BLYP gives SnZn4O5 (R3m) (remark: doubtful: it includes the strain energy of another functional's geometry) a formation energy from the elements of -1.45 eV/atom.
vdW-DF-C09 predicts that GeSiO4 (P1, #1) (P1 ordering, 50% unlike pairs) (remark: doubtful: it includes the strain energy of another functional's geometry) has a formation energy from the elements of -2.11 eV/atom.
PBE predicts that ReWSe2Te2 (P-6m2, #187) (remark: doubtful: it includes the strain energy of another functional's geometry) has a formation energy from the elements of -0.01 eV/atom.
PBE gives ZrSnS3Se (P3m1, #156) (remark: doubtful: it includes the strain energy of another functional's geometry) a formation energy from the elements of -0.95 eV/atom.
PET-MAD-S 1.6 (machine-learned potential) gives Ba2HfZrSe6 (P-3m1) a formation energy from the elements of -1.89 eV/atom.
PBE predicts that ZnSc2S2Se2 (Cmm2, #35) has a formation energy from the elements of -1.33 eV/atom.
LDA predicts that Sc2SeTe2 (R-3m, #166) has a formation energy from the elements of -1.41 eV/atom.
LDA predicts that Sn5Pb3O8 (P4mm, #99) (remark: doubtful: it includes the strain energy of another functional's geometry) has a formation energy from the elements of -1.43 eV/atom.
r²SCAN predicts that In4P2AsSb (C2, #5) has a formation energy from the elements of -0.31 eV/atom.
PBEsol gives PtSe (F-43m) a formation energy from the elements of 0.08 eV/atom.
Experiment gives Cu2NiSn (alloy, Fm-3m) a formation enthalpy of -56.39 kJ/mol, or -0.1461 eV/atom (298 K, tin solution drop calorimetry). PET-OMat-S (machine-learned potential) predicts that Cu2NiSn (Amm2) has a formation energy from the elements of -0.06 eV/atom.
TPSS predicts that Sc3Y2N5 (I4/mmm, #139) (remark: doubtful: it includes the strain energy of another functional's geometry) has a formation energy from the elements of -1.87 eV/atom.
PBE gives WGeSiO6 (P2, #3) a formation energy from the elements of -2.00 eV/atom.
PBE+U predicts that Mg4V6O13 (C2) has a formation energy from the elements of -2.52 eV/atom.
PET-OMat-S (machine-learned potential) gives Mg2Hg4S5Se (P3m1, #156) a formation energy from the elements of -0.53 eV/atom.
PET-OMat-S (machine-learned potential) predicts that PdNiGeSi (P4mm, #99) has a formation energy from the elements of -0.33 eV/atom.